Simulation summary

When Pb substituting for Bi (5-fold site) in β-BiI [C2/m] (1 in 12) is calculated with DFT-HSE06, the theoretical widest gap near the Fermi level is 0.502 eV, the theoretical gap between filled and empty levels is 0.086 eV, the net spin moment of the cell is 1 μB and the largest spin moment on one atom is 0.290 μB. Experimentally, BiI (C2/m) has a band gap of 0.14 eV (ARPES on cleaved).
When trigonal SnGe2SeTe2 [P3m1] is calculated with PET-OMAD-S (machine-learned potential), the bulk modulus is 40 GPa.
We ran revTPSS on B substituting for Si in Mg2SnSiO6 [R3] (1 in 4) and found that its net spin moment of the cell is 1 μB and its largest spin moment on one atom is 0.206 μB.
We ran DFT (LDA) on the antifluorite Mg2Ge (111) surface [Fm-3m] (3.7 Å film) and found that its theoretical band gap is 0.5 eV. As measured, bulk Mg2Ge (cubic, Fm-3m) has a band gap of 0.55 eV.